Calculated properties

* hexagonal RuGe in #194, initially NiAs-type: DFT-HSE06 computed band gap 0.0 eV [measured: RuGe (B20 cubic, P213): band gap 0.15 eV (ceramic, electrical resistivity)]
* rhombohedral Zr2WTi2C5 in #166, at p = 12 GPa: DFT-HSE06 computed band gap 0.0 eV
* tetragonal MgAg2F8 in #97: LC-ωPBE computed band gap 8.8 eV
* GdLuO3 in P63/mmc, on the lattice of GdScO3: DFT-HSE06 computed band gap 4.7 eV
* monoclinic Y6As2P3Te in #12: DFT-HSE06 computed band gap 0.0 eV
* orthorhombic Sn3Mg2Se2Te3 in #71, under biaxial strain of +1.5% in the (001) plane: PBE0 computed band gap 1.3 eV
* Hf8Si in I4/mmm: DFT-HSE06 computed band gap 0.0 eV
* AlMo5W3 in Imm2: SOGGA computed band gap 0.0 eV
* monoclinic LiSnCl3 (lithium trichlorostannate) in #6: DFT-HSE06 computed band gap 4.1 eV
* trigonal BaHfAs2O8 in #164, using the BaHfP2O8 cell parameters: DD-RSH-CAM computed band gap 8.4 eV
* triclinic Sb4SeO7 in #2: BLYP+D3 (remark: doubtful: the gap is so narrow that the bands may be crossed or inverted) computed band gap 0.1 eV
* La2TaNbO8 in C2, +0.8% biaxial strain in the (100) plane: DFT-HSE06 computed band gap 5.5 eV
* tetragonal IrNiSi in #129, at p = 6 GPa: BLYP computed band gap 0.0 eV
* hexagonal CaAl2Bi2 in #194: DFT-HSE06 computed band gap 0.2 eV
* hexagonal BaPb in #194: DFT-HSE06 computed band gap 0.0 eV
* rhombohedral CdHfO3 (cadmium hafnate) in #148: DD-RSH-CAM computed band gap 5.7 eV
* MgSnF6 in Fm-3m: DFT-r2SCAN (remark: doubtful) computed band gap 6.0 eV
* orthorhombic Cs3RbPd2H4 in #38: DFT-r2SCAN computed band gap 1.4 eV
* monoclinic Ga5P3As2 in #5, under biaxial strain of -3% in the (010) plane: HSE06@PBE computed band gap 1.8 eV [measured: unstrained GaAs0.4P0.6 (alloy, F-43m): band gap 2.1 eV (300 K)]
* rhombohedral Nb2Co3Zn2 in #166, spin-paired calculation: DFT-HSE06 computed band gap 0.0 eV
* triclinic C4H4GaI3N2 in #2, under biaxial strain of -3.6% in the (010) plane: HSE06+D3(BJ) computed band gap 3.2 eV
* GaNF in C2/m: DFT (LDA) computed band gap 2.1 eV
* orthorhombic Co5Fe3 in #47: DFT-PBEsol computed band gap 0.0 eV
* rhombohedral SrB2PbS6 in #148: CAM-B3LYP computed band gap 3.5 eV
* orthorhombic AgAu2Pb in #36: HISS+SOC computed band gap 0.0 eV
* triclinic C8H6Br4 in #2, at p = 4 GPa: HSE06+D3 computed band gap 3.8 eV
* rhombohedral LiGe2 in #166, uniaxial [0001] strain of +2%: DFT-r2SCAN computed band gap 0.0 eV
* monoclinic C5H4F2OS2 in #15, under biaxial strain of +1% in the (100) plane: r²SCAN+D3(BJ) computed band gap 3.6 eV
* orthorhombic La2Y2PtCu3 in #25, ordered Pmm2 structure with 75% unlike-atom pairs: DFT-HSE06 computed band gap 0.0 eV
* trigonal Cd2NiO3 in #164, ↑↑↓↓: DFT (LDA) computed band gap 0.0 eV
* monoclinic In5Sb3As2 in #5: SG4 computed band gap 0.0 eV [measured: InAs0.4Sb0.6 (alloy, F-43m): optical gap 0.1 eV (298 K, approximate composition of gap minimum; may be raised by Moss-Burstein shift, optical absorption)]
* Sn2Ge3Se2Te3 in Imm2: r²SCANh computed band gap 0.4 eV